compound, space group, case, expt., theory, remark, conduction band minimum below the vacuum level [eV]
chalcopyrite GaAgTe2, -, "(110) face, film thickness 6.7 Å", -, GGA-PBEsol, -, 4.48
W2MoS5Se, Cm, "sheet, 2 layers", -, PBE+D3(BJ), doubtful, 4.21
PbSe, "Cmcm, #63", "free-standing 2D crystal, thickness 1 layer", PbSe (Fm-3m): electron affinity 4.2 eV, DFT-LDA, -, 3.64
RbCsF2, "R-3m, #166", "(11-20) face, film thickness 4.2 Å", -, GGA-PBE, -, 0.96
SnSiO4, "P-42_1m, #113", "(100) face, film thickness 6.8 Å", -, DFT-LDA, -, 6.06
In6TeS5, -, free-standing 2D crystal, -, HSE, doubtful, 4.00
Si3GeC2, "Cc, #9", "(010) face, film thickness 15.1 Å", -, HSEsol, -, 4.95
BiSbSe2Te, "R3m, #160", "free-standing 2D crystal, thickness 1 layer", -, PBE+D3(BJ), -, 4.66
TiO2-II, -, "(100) face, film thickness 4.5 Å", "TiO2 (phase not stated): electron affinity 4.2 eV (approximate, solar cell photoanode)", GGA-PBEsol, -, 4.77
CdZnO2, R3m, "(11-20) surface, 6.9 Å film", -, SCAN, -, 4.75
BiSbS3, "Pnma, #62", "free-standing 2D crystal, 2L", -, PBE+D3(BJ), -, 4.17
InSe, "R3m, #160", "free-standing 2D crystal, 2L", "InSe (layered, R3m): electron affinity 4.45 eV (few layers)", HSE06@PBE, -, 4.32
ZrMgN2, "R-3m, #166", "(11-20) face, film thickness 8.0 Å", -, rVV10, -, 3.24
TaNaO3, "R3c, #161", "(11-20) face, film thickness 8.2 Å", -, rev-vdW-DF2, -, 3.86
BiSbSe3, -, sheet, -, HSE, -, 4.90
ZnBaPF, "P4/nmm, #129", "(100) face, film thickness 6.3 Å", -, GGA-PBE, -, 2.89
β-GaInO3, -, "(100) face, film thickness 12.9 Å", -, HSE06@PBE, -, 4.83
orthorhombic GeS, "Pnma, #62", "free-standing 2D crystal, 3L", GeS (Pnma): electron affinity 4.11 eV (photoemission ionisation energy minus band gap), rev-vdW-DF2, -, 3.78
BiKS2, "R-3m, #166", "(11-20) face, film thickness 8.3 Å", -, GGA-PBEsol, -, 2.43
wurtzite ZnSe, "P6_3mc, #186", "(10-10) face, film thickness 7.0 Å", "ZnSe (cubic, F-43m): electron affinity 4.09 eV", HSE06@PBE, -, 3.52
zinc-blende SiGe, -, "(110) face, 7.9 Å slab, dangling bonds saturated with H", -, PBE0@PBE, -, 2.73
GeSb2Te4, "R3m, #160", "free-standing 2D crystal, thickness 1 layer", -, HSE, doubtful, 4.78
CsKBr2, R-3m, "(11-20) surface, 5.0 Å film", -, HSE06@PBE, -, 1.38
Sr2ZrSnO6, P4/mbm, "(100) surface, 8.7 Å film", -, HSE03, -, 3.34
In5P2As3, "R3m, #160", "(11-20) face, film thickness 8.5 Å", -, r²SCAN, -, 3.89
In2PAs, "P3m1, #156", "(11-20) face, film thickness 6.3 Å", -, GGA-PBEsol, -, 4.28
wurtzite CdSe, -, "(10-10) face, film thickness 11.2 Å", CdSe (P63mc): electron affinity 4.95 eV (approximate value), HSE06@PBE, -, 4.26
HgCdSTe, "R3m, #160", "(11-20) face, film thickness 8.7 Å", -, r²SCAN, -, 4.37
BNbO4, "I4_1/amd, #141", "(110) face, film thickness 6.5 Å", -, HSE06@PBE, -, 4.20
Cd3SSeTe, "Imm2, #44", "(100) face, film thickness 6.6 Å", -, GGA-PBEsol, -, 4.24
Sr3As4, "Fdd2, #43", "(010) face, film thickness 4.4 Å", -, SCAN, -, 2.23
In2GaP3, I-4m2, "(100) surface, 8.1 Å film", -, GGA-PBEsol, -, 4.08